{"formula": "ordered Mg0.4Zn0.6S", "sg": "Cm, no. 8", "case": "point defect Zn_Mg^0 (site 2 of 2), 30-atom supercell", "xc": "HSE06@PBE", "calculated widest gap near the Fermi level [eV]": 3.520, "calculated gap between filled and empty levels [eV]": 3.520}
{"formula": "ordered Ta0.375Nb0.625N", "sg": "Pm, no. 6", "case": "point defect Zr_Nb (site 1 of 5), sublattice concentration 1/10", "xc": "DFT-PBEsol", "density of states within about 0.4 eV of the Fermi level [states/eV per atom]": 0.226}
{"formula": "tetragonal BiOBr", "sg": "P4/nmm", "xc": "rVV10", "lattice constant a [Å]": 3.985, "lattice constant c [Å]": 8.214, "expt.": "a = 3.915, c = 8.076 Å (tetragonal)"}
{"formula": "Bi2O2IBr", "sg": "Pmn2_1, no. 31", "xc": "DFT (LDA)", "remark": "doubtful", "hole mass (harmonic mean over directions) [m_e]": 1.303}
{"formula": "rutile CrO2", "xc": "DFT-PBEsol", "lattice constant a [Å]": 4.395, "lattice constant c [Å]": 2.889, "expt.": "a = 4.42, c = 2.92 Å (rutile)"}
{"formula": "Sb2Ge3O9", "case": "Al substituting for Ge in a sheet, 1 in 6", "xc": "DFT-r2SCAN", "electron affinity [eV]": 6.12}
{"formula": "Fe4Pt5Ni7", "sg": "Cmm2, no. 35", "xc": "r2SCAN+rVV10", "remark": "doubtful: it includes the strain energy of another functional's geometry", "formation energy [eV per atom]": -0.23}
{"formula": "monoclinic ZrO2", "sg": "P21/c", "case": "neutral Li interstitial, 24-atom cell, Zr-rich", "xc": "SevenNet-l3i5+D3(BJ) (machine-learned potential)", "formation energy [eV]": 0.25}
{"formula": "CuInSnO4", "sg": "Imma, no. 74", "xc": "DFT (LDA)", "net magnetic moment [μB per atom]": 0.00}
{"formula": "Na2H6SnO6", "sg": "R-3, no. 148", "xc": "DFT (LDA)", "calculated smallest direct gap [eV]": 3.350}
{"formula": "HfZrTiSe6", "sg": "R3, no. 146", "xc": "PBE+D3(BJ)", "formation energy [eV per atom]": -1.25}
{"formula": "MnAs", "sg": "Pnma", "xc": "DFT-PBE", "density of states within about 0.2 eV of the Fermi level [states/eV per atom]": 0.561, "spin polarisation near the Fermi level [%]": -39.82, "largest spin moment on one atom [μB]": 1.740, "expt.": "MnAs (P63/mmc): ordered moment = 2.7 μB (powder, for Mn, 293 K, form factor extrapolated to H = 0, neutron diffraction)"}
{"formula": "Rb2CaH4", "case": "(001)-oriented film, approximately 15 Å thick, with F on the outermost H sites", "xc": "DFT-HSE06", "ionization potential [eV]": 4.44}
{"formula": "Pd", "case": "(10-10) film, about 14 Å thick, with Rh for the outermost Pd", "xc": "DFT-PBE", "mean distance to the nearest neighbour [Å]": 2.702, "height between the outermost atoms [Å]": 12.18, "distance from a replaced site to the nearest atom of the rest of the film [Å]": 2.625}
{"formula": "NiPt(11-20) slab", "sg": "P-6m2, no. 187", "case": "9.4 Å thin film", "xc": "DFT-r2SCAN", "net magnetic moment [μB per atom]": 0.61}
{"formula": "alpha-quartz SiO2(0001) slab", "sg": "P3_221, no. 154", "case": "12.7 Å thin film", "xc": "PBE+D3(BJ)", "electron affinity [eV]": 4.53, "expt.": "SiO2 (phase not stated): electron affinity = 0.9 eV"}
{"formula": "cubic perovskite CaTiO3", "xc": "DFT-HSE06", "calculated band gap [eV]": 3.41, "expt.": "CaTiO3 (Pnma): band gap = 3.2 eV (powder, 295 K, UV-vis absorption)"}
{"formula": "TiSi(0 1 0) slab", "sg": "Cmmm, no. 65", "case": "8.3 Å thin film", "xc": "DFT-PBEsol", "density of states within about 0.2 eV of the Fermi level [states/eV per atom]": 0.850}
{"formula": "MgIr2Si(1 1 0) slab", "sg": "Fm-3m, no. 225", "case": "4.2 Å thin film", "xc": "DFT-PBEsol", "density of states within about 0.2 eV of the Fermi level [states/eV per atom]": 0.813}
{"formula": "SnGe4Si4C3", "sg": "Cm, no. 8", "xc": "DFT-PBE", "volume [Å³ per atom]": 17.0}
{"formula": "ordered Sc0.5In0.5N", "sg": "C2/m, no. 12", "xc": "DFT-PBE", "remark": "doubtful: it includes the strain energy of another functional's geometry", "formation energy [eV per atom]": -0.80}
{"formula": "RuIr(11-20) slab", "sg": "R-3m, no. 166", "case": "8.1 Å thin film", "xc": "DFT-PBEsol", "mean distance to the nearest neighbour [Å]": 2.570, "distance between the film's outermost nuclei [Å]": 6.477, "shortest distance between two atoms [Å]": 2.544}
{"formula": "ZrCuSiP", "sg": "P4/nmm", "case": "(100) surface, 7.1 Å film", "xc": "DFT (LDA)", "density of states within about 0.2 eV of the Fermi level [states/eV per atom]": 0.475}
{"formula": "NaFeAs", "case": "(100) film, about 14 Å thick (on the ordered crystal's own axes), with Pb for the outermost As", "xc": "DFT-PBE", "remark": "doubtful: the cells may be in different spin or electronic states, so their differences needn't come from the stated change", "work function [eV]": 3.54}
{"formula": "MoSTe", "sg": "P3m1, no. 156", "case": "2D sheet, 3-layer-thick film", "xc": "PBE+D3(BJ)", "calculated band gap [eV]": 0.00}
{"formula": "ordered Zr0.5Ti0.5N(10-10) slab", "sg": "R-3m, no. 166", "case": "5.4 Å thin film", "xc": "DFT-PBE", "mean distance to the nearest neighbour [Å]": 1.998, "distance between the film's outermost nuclei [Å]": 4.246, "shortest distance between two atoms [Å]": 1.923}
{"formula": "ScSb3STe5", "case": "2D sheet", "xc": "DFT-r2SCAN", "remark": "doubtful", "electron affinity [eV]": 3.96}
{"formula": "sellaite (MgF2)", "case": "point defect V_Mg^0, 24-atom supercell", "xc": "PBE+D3", "remark": "doubtful: the moment doesn't fit the electron count, so bands are partly filled on this k-mesh", "net spin moment of the cell [μB]": 1.04, "largest spin moment on one atom [μB]": 0.169}
{"formula": "W2C", "sg": "Pbcn", "case": "(001) surface, 10.4 Å film", "xc": "DFT-PBE", "work function [eV]": 3.90, "expt.": "W2C (phase not stated): work function = 3.8 eV"}
{"formula": "ordered Sn0.5Si0.5O2(0 1 0) slab", "sg": "P2_12_12, no. 18", "case": "4.9 Å thin film", "xc": "r2SCAN+rVV10", "electron affinity [eV]": 4.79}
{"formula": "Tl2O", "sg": "R-3m, no. 166", "case": "2D sheet, 2-layer-thick film", "xc": "r2SCAN+D4", "electron affinity [eV]": 3.78}
{"formula": "WMoO6", "sg": "Pmc21", "case": "sheet, 2 layers", "xc": "HSE06@PBE", "remark": "doubtful", "ionization potential [eV]": 9.96}